DFT results

tetragonal Cu₂CdGeTe₄ in I-4 by GGA-PBEsol -> cell volume per atom 28.2 Å^3/atom
rhombohedral NaCu₃Te₂ in R-3m by GGA-PBEsol (remark: doubtful: this method may have relaxed the cell to another structure than the given one) -> cell volume per atom 20.2 Å^3/atom
rhombohedral ScBi₂Se₄ in R-3m by HISS -> DOS near E_F (about ±0.2 eV) 0.372 states/eV per atom
HfV2C2 in Immm, on the lattice of TiV2C2 by r²SCAN -> DOS near E_F (about ±0.2 eV) 0.335 states/eV per atom
AuNiO2 in C2/c, on the lattice of AgNiO2 by r²SCAN -> DOS near E_F (about ±0.2 eV) 0.405 states/eV per atom, spin polarisation near the Fermi level 74.26 %, highest spin magnetic moment among all atomic sites 1.164 μB
tetragonal GdVO₄ in I4₁/amd, uniaxially strained by +1% along [110] by MACE-MPA-0 (machine-learned potential) -> cell volume per atom 14.3 Å^3/atom; vs expt.: unstrained GdVO4 (I41/amd): volume = 13.63 Å³/atom (diffraction)
tetragonal KGaSe₂ in I-42d by GGA-PBEsol -> electron effective mass m* 0.26 mₑ
orthorhombic Cs₄F₃Br in Pmmm by PBEsol0 -> calculated E_g 6.35 eV
monoclinic ordered Sb₂SSe₁.₅Te₀.₅ in Pm by r²SCAN+D3(BJ) -> electron effective mass m* 0.22 mₑ
tetragonal ordered MnGa₀.₅Al₀.₅ in P4/mmm by r²SCAN (remark: doubtful) -> ΔE_f -0.21 eV per atom
cubic PtAg₃ in Pm-3m by WC -> cell volume per atom 16.2 Å^3/atom
tetragonal RuGe₂ in I4/mcm by PET-MAD-S 1.6 (machine-learned potential) -> ΔE_f -0.09 eV per atom
tetragonal CaIn₂Te₄ in I422, ε_biax = -3% in the (001) plane by r²SCAN -> cell volume per atom 33.0 Å^3/atom
monoclinic Cs₂CdAsH in P2₁/m by GGA-PBEsol -> strong-absorption edge at α = 10 × 10⁴ cm⁻¹ 1.743 eV, reflectance at 589 nm 32.04 %, refractive index at 589 nm 3.258, imaginary part of the refractive index at 589 nm 1.023, refractive index at 193 nm 1.168, imaginary part of the refractive index at 193 nm 1.132
IrCo2NiAl4 in R-3m by MACE-MPA-0 (machine-learned potential) (remark: without LO-TO splitting) -> highest optical phonon frequency at Γ 341 cm⁻¹
tetragonal Au₃Mg in I4/mmm by r²SCAN -> cell volume per atom 17.3 Å^3/atom; vs expt.: Au3Mg (Cmcm): volume = 16.92 Å³/atom (diffraction)